First-principles data

- cobalt platinum oxide (CoPtO<sub>4</sub>) [Fdd2], double counting: following, kelvin: 600: PBEsol+DMFT at 600 K, paramagnetic paramagnetic DMFT band gap 0.0 eV, DMFT mass enhancement 1/Z 1.1, γ per formula unit (DMFT) 12.5 mJ/(mol K²), max. long-lived local moment m<sub>z</sub> (DMFT, PM phase) 0.2 μB, largest unscreened (instantaneous) local moment along one axis within DMFT 1.25 μB
- half-Heusler LiInSn [F-43m]: r2SCAN meta-GGA mean atomic volume 25.4 A^3/atom [experiment: volume 24.80 Å³/atom (diffraction)]
- potassium molybdenum oxide (KMoO<sub>3</sub>) [Pm-3m]: rev-vdW-DF2 magnetic moment 0.00 μB per atom
- europium germanide (EuGe<sub>2</sub>) [P-3m1]: DFT (PBE) mean atomic volume 24.0 A^3/atom
- protactinium fluoride (PaF<sub>5</sub>) [P4/nbm]: r2SCAN+rVV10 mean atomic volume 11.8 A^3/atom
- vanadium molybdenum oxide (V<sub>2</sub>MoO<sub>8</sub>) [Cmm2]: r2SCAN+rVV10 crystal density 3.82 g/cm3, signed distance to the hull of all other phases (positive above) 39 meV per atom, cohesive energy 5.82 eV per atom
- intermetallic FeCoIr<sub>2</sub> [P4mm]: r2SCAN meta-GGA (remark: the magnetic order is undecided) magnetic moment 1.31 μB per atom
- PuOI [P4/nmm]: r2SCAN+rVV10 (remark: the magnetic order is undecided) largest atomic magnetic moment 4.32 μB, μ<sub>0M</sub> 0.00 T, energy of the lowest non-ferromagnetic order relative to the ferromagnetic state 0.0 meV per magnetic atom
- intermetallic LiTaIr<sub>2</sub> [Fm-3m], temperature: 300, doping: 20: r2SCAN meta-GGA n-type Fermi surface complexity factor N<sub>v</sub>*K* at 10²⁰ cm⁻³ and 300 K 13.6, Fermi surface complexity factor at 300 K for a hole concentration of 10²⁰ cm⁻³ 8.6
- Ba2MgF6 [Fm-3m]: HSE06 hybrid DFT calculated smallest direct band-gap energy E<sub>g</sub>,dir 8.72 eV
- ZnRh2O4 [Fd-3m]: TASK calculated offset of the lowest direct gap above the band gap from the TASK meta-GGA 0.00 eV
- Ti2RhH2 [I4/mmm]: rev-vdW-DF2 formation energy from the elements -0.59 eV per atom
- Na2Ni2O4I [P2/m]: r2SCAN meta-GGA (remark: the magnetic order is undecided) largest atomic magnetic moment 0.82 μB, μ<sub>0M</sub> 0.09 T, energy of the lowest non-ferromagnetic order relative to the ferromagnetic state 1 meV per magnetic atom
- cesium protactinium uranium oxide (Cs<sub>2</sub>PaUO<sub>6</sub>) [Fm-3m]: HSE06 hybrid DFT formation energy from the elements -3.10 eV per atom
- potassium lithium bismuth telluride (KLiBi<sub>2</sub>Te<sub>4</sub>) [R-3m]: HSE06 hybrid DFT formation energy from the elements -0.63 eV per atom
- magnesium beryllium oxide (MgBe<sub>3</sub>O<sub>4</sub>) [Pmn2<sub>1</sub>]: r2SCAN meta-GGA mean atomic volume 7.9 A^3/atom